Computed values

formula & space group & theory & result & measured \\
\hline
Ga$_{4}$AlP$_{2}$As$_{3}$ & I-4m2 & GFN1-xTB (tight binding) & elastic stiffness c44 42.07 GPa & - \\
cubic perovskite SrFeO3 & Pm-3m & r2SCAN & elastic stiffness c44 115.0 GPa; highest spin magnetic moment among all atomic sites 3.362 μB; isotropic Poisson ratio (VRH) 0.228; speed of sound (longitudinal, polycrystalline) 7.253 km s⁻¹; transverse acoustic velocity v$_{T}$ in polycrystalline form 4.306 km s⁻¹; θ$_{D}$ from the mean sound velocity 633.2 K & ordered moment = 2.96 μB (cubic perovskite, single crystal, for Fe, 2 K, single-crystal neutron diffraction) \\
Ti & Fm-3m & PBE & elastic stiffness c44 57.69 GPa & - \\
Pb2SSe & P4/mmm & PBEsol & elastic stiffness c44 17.25 GPa & - \\
wurtzite ZnS & - & CHGNet 0.3.0 (machine-learned potential) & elastic stiffness c44 17.50 GPa; isotropic Poisson ratio (VRH) 0.350; speed of sound (longitudinal, polycrystalline) 4.937 km s⁻¹; transverse acoustic velocity v$_{T}$ in polycrystalline form 2.374 km s⁻¹; θ$_{D}$ from the mean sound velocity 291.4 K & C44 = 28.6 GPa, Poisson's ratio = 0.31 (single crystal); ZnS (cubic, F-43m): Debye temperature = 330 K; ZnS (phase not stated): longitudinal speed of sound = 5.47 km/s; ZnS (sphalerite, F-43m): transverse speed of sound = 2.56 km/s \\
Ba & Im-3m & PBEsol & elastic stiffness c44 11.27 GPa; isotropic Poisson ratio (VRH) 0.218; speed of sound (longitudinal, polycrystalline) 2.119 km s⁻¹; transverse acoustic velocity v$_{T}$ in polycrystalline form 1.272 km s⁻¹; θ$_{D}$ from the mean sound velocity 108.2 K & C44 = 9.5 GPa (300 K, inelastic neutron scattering), Poisson's ratio = 0.28 (bcc), longitudinal speed of sound = 2080 m/s (bcc, 293 K), transverse speed of sound = 1.28 km/s, Debye temperature = 109 K (bcc, 298 K, from elastic constants) \\
ordered In$_{0.5}$Ga$_{0.5}$P & P3m1 & GFN1-xTB (tight binding) & elastic stiffness c44 26.41 GPa; isotropic Poisson ratio (VRH) 0.300; estimated Vickers hardness (empirical correlation) 4.957 GPa; speed of sound (longitudinal, polycrystalline) 5.203 km s⁻¹; transverse acoustic velocity v$_{T}$ in polycrystalline form 2.781 km s⁻¹; θ$_{D}$ from the mean sound velocity 320.1 K & - \\
RbYF4 & R-3m & PET-MAD-S 1.6+D3(BJ) (machine-learned potential) & elastic stiffness c44 28.82 GPa; isotropic Poisson ratio (VRH) 0.293; speed of sound (longitudinal, polycrystalline) 4.808 km s⁻¹; transverse acoustic velocity v$_{T}$ in polycrystalline form 2.600 km s⁻¹; θ$_{D}$ from the mean sound velocity 337.8 K & - \\